Calculated properties

formula, space group, case, lab value, theory, remark, result
LaIrSnGe2, I4mm, -, -, DFT (r2SCAN), -, net magnetization 0.0 μ_B/atom
Sr2CsCl5, #44, -, -, r2SCAN+rVV10, -, mean energy of the filled cesium p states -5.93 eV; energy gap from the top of the Cs p band up to the bottom of the Cl p band 3.82 eV
YRh2SnSi, P4/nmm, -, -, DFT (r2SCAN), -, volume 18 Å³/atom
tantalum oxide nitride (TaON), #11, compare: structure, TaON (P21/c): volume = 10.66 Å³/atom (diffraction), DFT (LDA), -, V_0 (LDA) 10.45 Å³/atom; formation energy in the local density approximation -2.224 eV per atom
BiCaNaF6, #143, -, -, DFT (r2SCAN), -, relative Bi(s) contribution to the VB-edge states 24 %
Ti2CrO6, #12, "bands: r2scan, kelvin: 600", -, "r2SCAN+DMFT on the frontier bands at 600 K, paramagnetic", -, paramagnetic bandgap E_g from DMFT in the frontier-band subspace 1.2 eV; long-lived local moment from DMFT on the frontier bands 2 μB; single-axis instantaneous local moment (frontier-band DMFT) 2 μB
W4CeO13, #139, -, -, DFT (r2SCAN), the magnetic order is undecided, maximum local moment m_max 0.95 μB; μ_0M 0.04 T; magnitude of the spin polarisation P at the Fermi energy 12 %
PtMg7SrBa, #99, -, -, DFT (r2SCAN), -, net magnetization 0.0 μ_B/atom
Al2MnC2, #13, -, -, DFT (r2SCAN), -, density ρ 3.87 g/cc; cohesive energy (E_coh) 5.11 eV per atom
indium sesquitelluride (In2Te3), #9, -, "In2Te3 (sphalerite, high-temperature, F-43m): band gap = 1.0 eV (298 K, approximate)", hybrid DFT (HSE06), -, calculated bandgap 1.3 eV
IrLuSe3, #148, -, -, DFT (r2SCAN), -, bulk modulus 92 GPa
PrTlTe2, #166, -, -, DFT (r2SCAN), 4f moments left out, net magnetization 0.0 μ_B/atom